## Ca2Ga2O2Se3 (P-3m1, No. 164)
r²SCAN results
formation enthalpy: -1.88 eV atom⁻¹

## mu-Nb6Fe7(0001) surface
RPBE results
hydrogen adsorption energy calculated with the RPBE functional: -0.73 eV
sulfur adsorption energy calculated with the RPBE functional: -2.95 eV
difference in energy of adsorption (H minus S) at the GGA-RPBE level: 2.23 eV

## TlIn3S5 (C2/m, No. 12)
r²SCAN results
rigidity modulus: 17 GPa
Young's modulus: 44 GPa

## Ba5Ge2N6 (P212121)
r²SCAN results
B0: 63 GPa

## RbAgO (I4/mmm, No. 139)
derived from HSE06, and from the study of self-trapping (r2SCAN, with the carrier's self-interaction removed), with any spin-orbit correction results
calculated energy gap, corrected for any spin-orbit coupling, minus the depth of the self-trapped hole (STH) state measured from the VBM: 2.32 eV

## Ag2PbO2 (C2/c, No. 15), Ag vacancy
a hydrogen-like model (on r2SCAN+rVV10's band mass) results
remark: a hydrogen-like estimate
energy of the defect's acceptor level (E_VBM = 0): 0.10 eV
deepest defect level measured from the nearest band edge: 0.10 eV

## Mn15Ni16Sn (Fm-3m)
r²SCAN results
total magnetic moment per atom: 2.25 μ_B/atom

## K5BrCl4 (R-3m, No. 166)
r²SCAN results
calculated density: 2.16 g cm⁻³
E_compound − E_competing phases: 2 meV/atom
cohesive energy: 3.26 eV atom⁻¹

## FeAs2O6 (P-31m, No. 162), neutral O vacancy
r2SCAN+U results
total magnetic moment change ΔM upon vacancy formation: 0.00 μ_B

## AlSb2Se2Br4(10-1) surface (P-1, No. 2)
the study of adsorption in HSE06 (starting from r2SCAN+rVV10's structures) results
CO adsorption energy (HSE06): -0.13 eV

## delafossite CuInO2 (R-3m, No. 166)
HSE results
atomic volume: 13.7 Å³/atom
experiment: volume = 13.60 Å³/atom (diffraction)

## RbCuHfS3 (Cmcm, No. 63)
r²SCAN results
energy separation to the next conduction band at the CBM: 0.14 eV
minimum VB1–VB2 splitting over states near the VBM: 0.31 eV
hole effective mass in the lightest direction: 0.33 mₑ
maximum eigenvalue of the hole effective-mass tensor: 31.01 mₑ
energy separation between the VBM and the opposite-spin valence band edge: 0.00 eV
separation ΔE between the top valence band and the next lower band at the hole band edge: 0.37 eV

## Ba2ZrSnO6 (Fm-3m, No. 225)
HSE results
atomic volume: 14.3 Å³/atom

## Ba2Cu3VS6 (C2/c, No. 15)
HSE results
calculated energy gap: 1.55 eV

## Mg2CdSe3 (Cmc21)
an optimally tuned hybrid with spin-orbit coupling results
calculated energy gap: 3.69 eV

## CdBe4Te5 (I-4)
r2SCAN+rVV10 results
B0: 56 GPa